Calculated properties

Q: What does HSE06+D3 give for AsSeCl in #156 (pressurized to 2 GPa)?
A: The calculated band gap Eg is 1.6 eV.

Task: estimate the rVV10 result for SnHfS4 in #10.
Answer: calculated band gap Eg 0.0 eV

Q: What does HSE06 hybrid DFT give for Be2Ge2P3Sb in #5?
A: The calculated band gap Eg is 1.0 eV.

Q: What does r²SCAN0 give for ZnHgS2 in #160?
A: The calculated band gap Eg is 2.1 eV.

Task: estimate the HSE06 hybrid DFT result for SrCs2F4 in #139 (-1% biaxial strain parallel to (001)).
Answer: calculated band gap Eg 7.7 eV

Q: What does WC give for ZnMg3O4 in #47 (pressurized to 8 GPa)?
A: The calculated band gap Eg is 3.3 eV.

Q: What does PBE0 give for AlAuTi in #216 (in the ZrAuAl lattice)?
A: The calculated band gap Eg is 1.9 eV.

Q: What does GW (G0W0@PBE) give for Ca4AsSbO in #107 (-0.8% biaxial strain parallel to (100))?
A: The calculated band gap Eg is 2.2 eV.

Measurements on unstrained BN (P-6m2) find an optical gap of 6.04 eV (deep-UV cryogenic micro-photoluminescence of the exciton).
Task: estimate the HSE06 hybrid DFT result for BN in #187 (+1% uniaxial deformation along [0001]).
Answer: calculated band gap Eg 5.7 eV

Q: What does LDA+U give for NiCoTe2O2 in #99?
A: The calculated band gap Eg is 0.0 eV.

Task: estimate the HSE06 hybrid DFT result for In2FeMn in #123 (remark: doubtful: it relaxed to a cell whose proportions differ from the given one's by over 8%).
Answer: calculated band gap Eg 0.0 eV

Task: estimate the HSE06 hybrid DFT result for SnSi3CGe3 in #156.
Answer: calculated band gap Eg 0.0 eV

Task: estimate the evGW0@r²SCAN result for Pb2GeSe2Te in #156.
Answer: calculated band gap Eg 0.9 eV

In experiments on unstrained MgO (rock-salt, Fm-3m), the band gap is 8.0 eV (approximate value).
Q: What does LDA (VWN) give for MgO in #136 (-0.5% uniaxial deformation along [110])?
A: The calculated band gap Eg is 3.4 eV.

Q: What does HSE06 hybrid DFT give for In4As3N in #221?
A: The calculated band gap Eg is 0.0 eV.

Task: estimate the HSE06 hybrid DFT result for Ga2AuCu3Ca4 in #8 (+2% (001) biaxial strain, out-of-plane dimension fixed).
Answer: calculated band gap Eg 0.0 eV

Task: estimate the DD-r²SCANH result for In2ScRbCl6 in #146.
Answer: calculated band gap Eg 5.1 eV

Q: What does HISS+SOC give for Rb2ThSnS4 in P2/m?
A: The calculated band gap Eg is 2.1 eV.

Task: estimate the SCAN+rVV10 result for InAlLa2O6 in #148.
Answer: calculated band gap Eg 4.9 eV

Q: What does rMS-RPBEl give for YNbP2 in R-3m (on the lattice of YHfP2)?
A: The calculated band gap Eg is 0.0 eV.

Task: estimate the DFT-LDA result for PdZrBa2O6 in #225.
Answer: calculated band gap Eg 1.2 eV

As measured, GaSe (P63mc) has a band gap of 3.0 eV (film, 2 layers, 77 K, scanning tunnelling spectroscopy).
Task: estimate the r²SCAN0 result for δ-GaSe in #186 (-2% uniaxial deformation along [1-100]).
Answer: calculated band gap Eg 2.7 eV

Experiment gives unstrained CaO (Fm-3m) a band gap of 6.9 eV (direct, from optical data).
Q: What does HSE06 hybrid DFT give for B1 CaO (+3.6% [110]/[001] shear strain)?
A: The calculated band gap Eg is 5.2 eV.

Q: What does HSE06 hybrid DFT give for ZnAgIn2Ba in #107 (in the BaMg2AgZn lattice)?
A: The calculated band gap Eg is 0.0 eV.

Task: estimate the r2SCAN meta-GGA result for HgHfSe2 in #166.
Answer: calculated band gap Eg 0.6 eV

Task: estimate the HSE06+D3(BJ) result for AsSeBr in R3m (on the lattice of SbSeBr).
Answer: calculated band gap Eg 1.4 eV

Q: What does RS-DDH give for SrBaTe2 in #166 (+3% axial strain along [11-20] at fixed cross-section)?
A: The calculated band gap Eg is 2.7 eV.

Q: What does HSE06 hybrid DFT give for elpasolite LaLiCs2Cl6?
A: The calculated band gap Eg is 6.4 eV.

Task: estimate the AK13 result for BaInAs in P3m1.
Answer: calculated band gap Eg 0.9 eV

In the lab, WP2 (Cmc21) shows a band gap of 0 eV (a metal, no gap).
Task: estimate the HSEsol+SOC result for orthorhombic WP2.
Answer: calculated band gap Eg 0.0 eV

Q: What does r2SCAN meta-GGA give for In2Li2Se3Te in #5 (in the Li2Ga2Se3Te lattice)?
A: The calculated band gap Eg is 2.1 eV.

Task: estimate the r²SCANh result for CaSrS2 in #123 (+1.5% biaxial strain parallel to (001)).
Answer: calculated band gap Eg 3.5 eV